Calculated properties

In the lab, TiNiSb (F-43m) shows a volume of 16.87 Å³/atom (diffraction). We ran DFT (LDA) on TiNiSb (space group F-43m) and found that its V/N is 16 Å³/atom.
When Cs2AgSbCl6 double perovskite is calculated with rVV10, the ΔH_f is -1.5 eV/atom.